alpha-AgGaO2 in R-3m, -1.5% uniaxial strain along [1-100] by hybrid DFT (HSE06) → computed smallest direct gap 3.455 eV; vs experiment: unstrained AgGaO2 (Pna21): band gap = 2.19 eV (powder)
Cd1 Se4 Te1 Zn4 in R3m, No. 160 by DFT (r2SCAN) → computed smallest direct gap 0.237 eV
Hg1 O2 Zn1 in C2/c, No. 15, -4.5% biaxial strain in the (001) plane, other dimensions held by DD-PBE0 → computed smallest direct gap 2.580 eV
Pb7 Se8 Sn1 in Fm-3m, No. 225, on the lattice of Pb7SnS8 by r2SCAN0 → computed smallest direct gap 0.568 eV